With DFT-LDA, we obtain for Hf3Zn2In [P4/mmm] a density of states N(E) averaged over approximately EF ± 0.2 eV of 0.737 states/eV per atom. As measured, BaSi2 (orthorhombic, Pnma) has a highest zone-centre phonon of 486 cm⁻¹ (film, Raman microscopy). With DFT-LDA, we obtain for SrSi2-type BaSi2 ((111) in-plane biaxial strain of +2%) (remark: without LO-TO splitting) an ω_max(Γ) of 366 1/cm. Measurements on InGaO3 (P63/mmc) find a volume of 11.42 Å³/atom (diffraction). Calculations on InGaO3 [Cmc21] with SevenNet-0+D3(BJ) (machine-learned potential) yield a volume of 13 A^3/atom. With DFT (PBEsol), we obtain for Au2ZnGeS4 [I-42m] (remark: without LO-TO splitting) an ω_max(Γ) of 345 1/cm. With PBEsol+DMFT, we obtain for TaMoN2 [Cmc21, #36] a maximum long-time d-shell magnetic moment in the paramagnetic phase of 0.076 μ_B, a max. instantaneous d moment of 1.667 μ_B and a quasiparticle mass enhancement factor m*/mb of 1.093. With DFT (r2SCAN), we obtain for BaWAs3 [C2/m] (at 4.5 GPa) a calculated VBM–CBM gap of 0.0 eV. Calculations on Hg2SiS4 [I-42m, #121] with hybrid DFT (HSE06) yield a calculated VBM–CBM gap of 2.1 eV. With DFT (r2SCAN), we obtain for Pb3Nb2O8 [R-3m] (on the lattice of Ba3Nb2O8) (remark: without LO-TO splitting) an ω_max(Γ) of 874 1/cm. Calculations on Ti4IrAu [P4/mmm, #123] with DFT (r2SCAN) yield a volume of 16 A^3/atom. With SOGGA11, we obtain for BaRhZn2 [R3m] a formation energy of -0.4 eV/atom. With PET-OMat-S (machine-learned potential), we obtain for GaInAsN [P3m1, #156] a formation energy of 0.1 eV/atom. With DFT (r2SCAN), we obtain for Ag4Co [I4/m, #87] a density ρ of 9.968 g/cm³, an average nearest-neighbor distance ⟨dNN⟩ of 2.673 Å, an a of 7.503 Å, a lattice parameter c of 2.902 Å and an average Ag-site bond length (2 nearest neighbors) of 2.673 Å. With DFT (r2SCAN), we obtain for KNaCdTe2 [I-4m2, #119] (remark: without LO-TO splitting) an ω_max(Γ) of 212 1/cm. Calculations on Sr4ZnAl [P4/mmm, #123] with DFT (PBEsol) yield a K0 of 20 GPa. With hybrid DFT (HSE06), we obtain for HfPdAgIn [F-43m] a formation energy of -0.5 eV/atom. Calculations on MgSb2 [Pna21, #33] with PET-OMat-S (machine-learned potential) yield a formation energy of -0.1 eV/atom. Calculations on Ti3W3Al2C4 [P-3m1, #164] with DFT (r2SCAN) yield a density of states N(E) averaged over approximately EF ± 0.4 eV of 0.412 states/eV per atom. With DFT (r2SCAN), we obtain for LaFeGe [I41md, #109] (remark: not the ground state; without LO-TO splitting) an ω_max(Γ) of 246 1/cm. When unstrained ZnS (8-layer polytype, P63mc) is measured, the volume is 19.71 Å³/atom (diffraction). With DFT (r2SCAN), we obtain for 8H-ZnS ((11-20) in-plane biaxial strain of +0.8%) a volume of 20 A^3/atom. With DFT-LDA, we obtain for Ru2Co3Ag [P4/mmm] a formation energy of 0.2 eV/atom. Calculations on PbCdSn2Se4 [C2/m, #12] with DFT-LDA yield a volume of 25 A^3/atom. Calculations on ZrAsSe [Immm, #71] with DFT (r2SCAN) (remark: without LO-TO splitting) yield an ω_max(Γ) of 247 1/cm. With PET-OMAD-S (machine-learned potential), we obtain for Ca2LuWO6 [C2/m, #12] a lowest Γ-point phonon frequency excluding acoustic modes (imaginary reported as negative) of 89.27 1/cm. With PET-MAD-S 1.6 (machine-learned potential), we obtain for matlockite-type BaFI a formation energy of -3.3 eV/atom. With hybrid DFT (HSE06), we obtain for K2CuIrH6 [P-3m1] (-0.5% biaxial strain in the (0001) plane) a lowest Γ-point phonon frequency excluding acoustic modes (imaginary reported as negative) of -29.43 1/cm. As measured, BaSbO3 (breathing-distorted cubic perovskite, Fm-3m) has a smallest direct gap of 2.54 eV (powder, 300 K, diffuse reflectance spectroscopy). Calculations on BaSbO3 [R-3, #148] with HISS+SOC yield a calculated lowest direct bandgap of 3.443 eV. With DFT (PBEsol), we obtain for ordered AgMgInTe0.5Se2.5 [P1, #1] a volume of 28 A^3/atom. Calculations on Rb2LaScS4 [P2/m, #10] with DFT (r2SCAN) yield an average La-site bond length (6 nearest neighbors) of 2.873 Å. With RPA@r2SCAN, we obtain for Ba2GaTaO6 [Fm-3m, #225] a formation energy of -3.0 eV/atom. With r2SCAN+D3(BJ)-ATM, we obtain for ScPO3 [R3m, #160] an ε(0) of 9. Calculations on löllingite (FeAs2) (at p = 2 GPa) with DFT (r2SCAN) (remark: without LO-TO splitting) yield an ω_max(Γ) of 346 1/cm. With DFT (PBEsol), we obtain for Ni3PdCd8 [Pm-3m, #221] a volume of 19 A^3/atom.